crystal, space group, system, measured, theory, result
TiMoN, P3m1, -, -, PET-OMat-S (machine-learned potential), Voigt–Reuss–Hill shear modulus 103.0 GPa; E_Hill 267.9 GPa; C11 412.1 GPa; C12 106.7 GPa; C13 147.8 GPa; C33 384.6 GPa
rutile germanium(IV) oxide, -, "biaxial ε∥ = +1.5%, (001) plane", "unstrained GeO2 (P42/mnm): C11 = 337.2 GPa (single crystal, ultrasonics), C12 = 188.2 GPa (single crystal, ultrasonics), C13 = 187.4 GPa (single crystal, ultrasonics); unstrained GeO2 (tetragonal, P42/mnm): shear modulus = 150 GPa (isotropic average), Young's modulus = 378 GPa (isotropic average)", DFT-PBEsol, Voigt–Reuss–Hill shear modulus 124.8 GPa; E_Hill 309.6 GPa; C11 249.4 GPa; C12 130.0 GPa; C13 150.2 GPa
copper aluminum selenide, R-3m, -, -, DFT-r2SCAN, Voigt–Reuss–Hill shear modulus 19.44 GPa; E_Hill 53.17 GPa; C11 98.51 GPa; C12 29.10 GPa; C13 36.22 GPa
Cs2GeF6, Fm-3m, -, -, DFT-PBEsol, Voigt–Reuss–Hill shear modulus 6.75 GPa; E_Hill 17.99 GPa; C11 26.61 GPa; C12 13.58 GPa; C44 6.90 GPa
Ti3InN, Pm-3m, -, -, DFT-PBEsol, Voigt–Reuss–Hill shear modulus 33.70 GPa; E_Hill 94.72 GPa; C11 192.4 GPa; C12 154.3 GPa; C44 49.43 GPa; Voigt-Reuss-Hill Poisson ratio ν_VRH 0.406
NaAlSi, P4/nmm, at a pressure of 2 GPa, -, PET-OMAD-S (machine-learned potential), Voigt–Reuss–Hill shear modulus 24.97 GPa; E_Hill 63.84 GPa; C11 90.88 GPa; C12 42.12 GPa; C13 24.24 GPa; C33 75.37 GPa
TiMoN2, Imm2, -, -, DFT-PBEsol, "Voigt–Reuss–Hill shear modulus 254.3 GPa; E_Hill 611.4 GPa; Voigt-Reuss-Hill Poisson ratio ν_VRH 0.202; polycrystalline P-wave velocity 9.565 km/s; speed of sound (shear waves, polycrystal) 5.844 km/s; Debye characteristic temperature from elastic data 904.6 K"
sperrylite (platinum diarsenide), -, -, -, DFT-PBEsol, Voigt–Reuss–Hill shear modulus 92.19 GPa; E_Hill 231.2 GPa; C11 326.2 GPa; C12 71.77 GPa; C44 74.16 GPa
VMoCSi, P3m1, -, -, MACE-MPA-0 (machine-learned potential), Voigt–Reuss–Hill shear modulus 73.88 GPa; E_Hill 194.4 GPa; C11 278.3 GPa; C12 129.2 GPa; C13 126.6 GPa; C33 260.7 GPa
zinc-blende GaAs, F-43m, +4.5% biaxial strain in the (001) plane, "unstrained GaAs (F-43m): shear modulus = 46.6 GPa, Young's modulus = 117 GPa, Poisson's ratio = 0.244 (isotropic average of measured elastic constants), longitudinal speed of sound = 5.24 km/s", DFT-PBEsol, Voigt–Reuss–Hill shear modulus 39.22 GPa; E_Hill 95.06 GPa; strain energy 28.46 meV atom⁻¹; average of the two in-plane principal stresses (tension taken as positive) 4.338 GPa; Voigt-Reuss-Hill Poisson ratio ν_VRH 0.212; polycrystalline P-wave velocity 4.605 km/s
Cd2HgSeTe2, I-4m2, -, -, PET-OMAD-S (machine-learned potential), Voigt–Reuss–Hill shear modulus 12.32 GPa; E_Hill 33.76 GPa; C11 64.89 GPa; C12 26.72 GPa; C13 38.70 GPa; C33 50.78 GPa
zinc silicon nitride, R-3m, -, -, PET-OMat-S (machine-learned potential), Voigt–Reuss–Hill shear modulus 77.53 GPa; E_Hill 208.2 GPa; C11 482.4 GPa; C12 140.7 GPa; C13 98.93 GPa; C33 370.7 GPa
NbVC2, P-6m2, -, -, PET-OMat-S (machine-learned potential), Voigt–Reuss–Hill shear modulus 73.60 GPa; E_Hill 198.9 GPa; Voigt-Reuss-Hill Poisson ratio ν_VRH 0.351
HfTaC2, P4/nmm, -, "HfTaC2 (alloy, Fm-3m): Young's modulus = 523.8 GPa", MACE-MPA-0 (machine-learned potential), Voigt–Reuss–Hill shear modulus 229.5 GPa; E_Hill 559.4 GPa; C11 632.3 GPa; C12 210.0 GPa; C13 152.2 GPa; C33 690.2 GPa
chalcopyrite silver indium ditelluride, -, -, -, DFT-PBEsol, Voigt–Reuss–Hill shear modulus 14.42 GPa; E_Hill 39.04 GPa; C11 56.30 GPa; C12 38.73 GPa; C13 38.85 GPa; C33 56.09 GPa
ordered Mg0.75Zn0.25O, Pm-3m, -, -, PET-OMAD-S (machine-learned potential), "Voigt–Reuss–Hill shear modulus 113.5 GPa; E_Hill 279.3 GPa; highest Gamma-point phonon wavenumber of the calculated cell 519.9 1/cm; energy of mixing ΔE_mix (reference states: MgO and ZnO, both in space group Fm-3m) -8.013 meV atom⁻¹; Voigt-Reuss-Hill Poisson ratio ν_VRH 0.231; polycrystalline P-wave velocity 8.548 km/s"
NiCuGa, P3m1, -, -, PET-OMat-S (machine-learned potential), Voigt–Reuss–Hill shear modulus 37.56 GPa; E_Hill 102.7 GPa; C11 173.7 GPa; C12 107.1 GPa; C13 89.77 GPa; C33 245.7 GPa
LiF, Fm-3m, -, "shear modulus = 45 GPa, Young's modulus = 116 GPa (cubic, polycrystal, 293 K), C11 = 114 GPa (single crystal, 298 K, adiabatic), C12 = 47.6 GPa (NaCl structure, single crystal, 298 K, adiabatic, ultrasonic), C44 = 63 GPa (rock-salt, single crystal, 293 K)", DFT-PBEsol, Voigt–Reuss–Hill shear modulus 53.83 GPa; E_Hill 130.2 GPa; C11 132.9 GPa; C12 45.40 GPa; C44 61.82 GPa
rock-salt lead monotelluride, -, -, "shear modulus = 22 GPa (cubic, polycrystal, 293 K), Young's modulus = 54.1 GPa (300 K, ultrasonic pulse-echo), C11 = 105.3 GPa (rock salt, 300 K), C12 = 7.7 GPa (altaite, 298 K), C44 = 13.43 GPa (single crystal, 303.2 K)", DFT-PBEsol, Voigt–Reuss–Hill shear modulus 27.32 GPa; E_Hill 68.18 GPa; C11 126.5 GPa; C12 4.31 GPa; C44 14.85 GPa
In2AlAs3, I-4m2, -, -, DFT-PBEsol, Voigt–Reuss–Hill shear modulus 30.22 GPa; E_Hill 77.78 GPa; C11 108.3 GPa; C12 27.73 GPa; C13 47.42 GPa
BeZnSeTe, P3m1, "biaxial ε∥ = -1%, (0001) plane", -, DFT-PBEsol, Voigt–Reuss–Hill shear modulus 34.43 GPa; E_Hill 88.25 GPa; C11 117.2 GPa; C12 46.48 GPa; C13 33.94 GPa
RhCuAl2, Fm-3m, -, -, PET-OMAD-S (machine-learned potential), Voigt–Reuss–Hill shear modulus 45.38 GPa; E_Hill 124.1 GPa; C11 173.2 GPa; C12 147.3 GPa; C44 97.68 GPa; Voigt-Reuss-Hill Poisson ratio ν_VRH 0.367
In3PSb2, Imm2, -, -, PET-OMAD-S (machine-learned potential), "Voigt–Reuss–Hill shear modulus 21.16 GPa; E_Hill 55.20 GPa; Voigt-Reuss-Hill Poisson ratio ν_VRH 0.304; theoretical Vickers hardness (Hv, empirical model) 3.195 GPa; polycrystalline P-wave velocity 3.701 km/s; speed of sound (shear waves, polycrystal) 1.962 km/s"
ordered Sc0.5In0.5N, R3m, +0.75% [11-20] uniaxial strain, -, DFT-PBEsol, Voigt–Reuss–Hill shear modulus 46.01 GPa; E_Hill 124.4 GPa; strain energy 0.329 meV atom⁻¹; stress along the uniaxial loading direction (positive for tension) 1.044 GPa; Voigt-Reuss-Hill Poisson ratio ν_VRH 0.352